[r2SCAN] K3YB2O6 (Pnnm, orthorhombic), (210) slab: surface energy σ = 0.78 J m⁻²
[Boltzmann equation in r2SCAN] lithium gallium sulfide (Pna21, orthorhombic): r2SCAN BTE coherent share of κ_lat at room temperature = 1.24 %, κL anisotropy (max/min) at room temperature from the r²SCAN phonon BTE = 1.26, lattice thermal conductivity along the least conductive direction at room temperature (r2SCAN) = 10.7 W/mK, average relative linewidth ⟨Γ/ω⟩ at room temperature from the r2SCAN phonon Boltzmann equation = 0.88 %, κl,avg (300 K, phonon BTE, r2SCAN) = 11.96 W/mK [observed: thermal conductivity 10.06 W/(m K) (along c, 296.6 K, laser flash)]
[r2SCAN] HfLiON (I41md, tetragonal): ε_elec from r2SCAN = 5.34
[r2SCAN+D4] Sb2Te2S (R-3m, rhombohedral): shear elastic modulus = 18 GPa, tensile modulus = 45 GPa
[r2SCAN+rVV10] Zn2CdMg2Te5 (C2, monoclinic) (remark: without LO-TO splitting): highest phonon wavenumber at q = 0 (without LO–TO splitting) = 260 cm-1
[HSE06+D3] AlZnSbTe (R3m, rhombohedral): mean atomic volume = 27.8 Å³ per atom
[r2SCAN] AlTiGe (I41/amd, tetragonal): shear elastic modulus = 85 GPa, tensile modulus = 205 GPa
[r2SCAN+rVV10] HoBr2F (Cmcm, orthorhombic): ΔHf = -2.89 eV per atom
[r2SCAN] Fe5Co4Ge (R-3m): net spin moment = 2.00 μB/atom
[r2SCAN] Hf3Ba4O10 (I4/mmm, tetragonal) (remark: without LO-TO splitting): highest phonon wavenumber at q = 0 (without LO–TO splitting) = 710 cm-1
[r2SCAN] CuLaTeS (P21/c, monoclinic): net spin moment = 0.00 μB/atom
[r2SCAN+rVV10] CdPb3Se4 (R-3m, rhombohedral): ΔHf = -0.66 eV per atom